{"formula": "cubic NbIrNi4", "sg": "F-43m, cubic", "xc": "PET-OMat-S (machine-learned potential)", "V/N [Å^3/atom]": 12.3}
{"formula": "2H-indium(III) arsenide", "xc": "GGA-PBEsol", "V/N [Å^3/atom]": 28.2, "lab value": "InAs (F-43m): volume 27.79 Å³/atom (diffraction)"}
{"formula": "InAl2GaAsPSb2", "sg": "P1", "case": "1 + 1 superlattice", "xc": "PET-OMat-S (machine-learned potential)", "V/N [Å^3/atom]": 27.2}
{"formula": "t-zirconium oxide", "xc": "GGA-PBEsol", "V/N [Å^3/atom]": 11.1, "lab value": "volume 11.16 Å³/atom (diffraction)"}
{"formula": "cubic IrSn2", "sg": "Fm-3m, cubic", "xc": "r2SCAN meta-GGA", "V/N [Å^3/atom]": 21.6, "lab value": "volume 21.22 Å³/atom (diffraction)"}
{"formula": "AgInSe2", "sg": "Pmn21", "xc": "GGA-PBEsol", "V/N [Å^3/atom]": 27.6, "lab value": "AgInSe2 (I-42d): volume 27.00 Å³/atom (diffraction)"}
{"formula": "B2 PdCu", "xc": "MS2", "V/N [Å^3/atom]": 13.0, "lab value": "volume 13.34 Å³/atom (diffraction)"}
{"formula": "rhombohedral ZnSnTe2", "sg": "R-3m, rhombohedral", "case": "1/1 superlattice", "xc": "GGA-PBEsol", "V/N [Å^3/atom]": 26.5}
{"formula": "Nb4Co4InGa", "sg": "P4/m", "case": "1 + 1 superlattice", "xc": "MACE-MPA-0 (machine-learned potential)", "V/N [Å^3/atom]": 15.0}
{"formula": "cubic aluminium nitride", "sg": "F-43m, cubic", "xc": "DFT-LDA", "V/N [Å^3/atom]": 10.2, "lab value": "AlN (P63mc): volume 10.43 Å³/atom (diffraction)"}
{"formula": "tetragonal Mg4S2SeTe", "sg": "P-4m2, tetragonal", "xc": "GGA-PBEsol", "V/N [Å^3/atom]": 25.8}
{"formula": "Ba2MgCu3Sb2P2", "sg": "Pmm2", "case": "1 + 1 superlattice", "xc": "r2SCAN meta-GGA", "V/N [Å^3/atom]": 22.1}
{"formula": "orthorhombic CrWMn2O8", "sg": "Amm2, orthorhombic", "case": "1/1 superlattice", "xc": "MACE-MPA-0 (machine-learned potential)", "V/N [Å^3/atom]": 14.7}
{"formula": "orthorhombic IrGe", "sg": "Pnma, orthorhombic", "xc": "optB86b-vdW", "V/N [Å^3/atom]": 16.0, "lab value": "volume 15.37 Å³/atom (diffraction)"}
{"formula": "TiSeS", "sg": "R3m", "case": "2 + 2 superlattice", "xc": "r2SCAN+rVV10", "V/N [Å^3/atom]": 20.9}
{"formula": "NiAs-type IrSn", "xc": "r2SCAN meta-GGA", "V/N [Å^3/atom]": 19.5, "lab value": "volume 19.05 Å³/atom (diffraction)"}